Task: estimate the r²SCAN result for KYAs₂O₇ in C2.
Answer: average volume per atom 15.3 Å³/atom

Task: estimate the r²SCAN result for Ta₄NbW₄ in I4/mmm.
Answer: average volume per atom 16.9 Å³/atom

Task: estimate the r2SCAN+rVV10 result for C17H15N7O in P-1.
Answer: average volume per atom 9.3 Å³/atom

Q: What does r²SCAN give for Na₂Hg(CO₃)₂ in R3̄?
A: The average volume per atom is 11.9 Å³/atom.

Q: What does r2SCAN+U give for BaSmCuO2(BO3) in P4bm?
A: The average volume per atom is 12.5 Å³/atom.

Task: estimate the r²SCAN result for CoPd2 in Pnma.
Answer: average volume per atom 13.9 Å³/atom

Q: What does r²SCAN give for NaDyPd6O8 in Pm-3?
A: The average volume per atom is 11.9 Å³/atom.

Q: What does r²SCAN give for YMgZnGa in F4̄3m?
A: The average volume per atom is 20.0 Å³/atom.

Task: estimate the r2SCAN+U result for CuMnF₆ in P1̄.
Answer: average volume per atom 11.5 Å³/atom

Task: estimate the r2SCAN+rVV10 result for Ba₂LaInTe₄ in P2/m.
Answer: average volume per atom 39.4 Å³/atom

Q: What does r2SCAN+rVV10 give for KTlSe in P2₁/m?
A: The average volume per atom is 33.6 Å³/atom.

Task: estimate the r2SCAN+rVV10 result for MgIn₂Se₄ in I4̄2m.
Answer: average volume per atom 28.0 Å³/atom

Q: What does r²SCAN give for SrZnPH in P4/nmm?
A: The average volume per atom is 17.9 Å³/atom.

Q: What does r2SCAN+rVV10 give for Rb₂U₂TiSe₆ in C2/m?
A: The average volume per atom is 31.4 Å³/atom.

Task: estimate the r²SCAN result for Sr₂PtAgAl₄ in Amm2.
Answer: average volume per atom 23.0 Å³/atom

Q: What does r2SCAN+U give for HoMnO3 in Pnma?
A: The average volume per atom is 11.2 Å³/atom.
Experimentally, HoMnO3 (P63cm) has a volume of 12.43 Å³/atom (diffraction).

Task: estimate the r²SCAN result for BaMg₄AgIn₂ in R3̄m.
Answer: average volume per atom 26.2 Å³/atom

Q: What does r2SCAN+rVV10 give for K2MgSnTe4 in I-42m?
A: The average volume per atom is 33.7 Å³/atom.

Task: estimate the r²SCAN result for Ca₅Au₄ in P2₁/c.
Answer: average volume per atom 26.2 Å³/atom
In experiments on it, the volume is 26.10 Å³/atom (diffraction).

Task: estimate the r²SCAN result for Y4MnS7 in Cm.
Answer: average volume per atom 22.0 Å³/atom

Task: estimate the r²SCAN result for Ag3Zn in I4/mmm.
Answer: average volume per atom 16.5 Å³/atom

Task: estimate the r2SCAN+U+rVV10 result for NiBrCl in Pmn2₁.
Answer: average volume per atom 21.9 Å³/atom

Q: What does r2SCAN+rVV10 give for CsYSe4 in P4/nbm?
A: The average volume per atom is 29.2 Å³/atom.

Q: What does r2SCAN+rVV10 give for YGaSnBr₆ in P4₂nm?
A: The average volume per atom is 34.8 Å³/atom.

Q: What does r²SCAN give for Rh₅Ir in Cmmm?
A: The average volume per atom is 13.8 Å³/atom.

Task: estimate the r2SCAN+rVV10 result for PtIrTe₆ in R3̄.
Answer: average volume per atom 25.2 Å³/atom

Task: estimate the r²SCAN result for SrMg₂In₃ in Cmcm.
Answer: average volume per atom 27.7 Å³/atom

Task: estimate the r²SCAN result for CsTlSc₂S₄ in P6̄m2.
Answer: average volume per atom 24.5 Å³/atom

Q: What does r²SCAN give for Hf3FeZn2 in Cmmm?
A: The average volume per atom is 17.2 Å³/atom.

Task: estimate the r²SCAN result for CoSn₃ in Cmce.
Answer: average volume per atom 21.1 Å³/atom

Q: What does r²SCAN give for CoRh₂Al₄ in P4/mmm?
A: The average volume per atom is 14.2 Å³/atom.

Task: estimate the r²SCAN result for MnNi₄Sn in C2/m.
Answer: average volume per atom 12.5 Å³/atom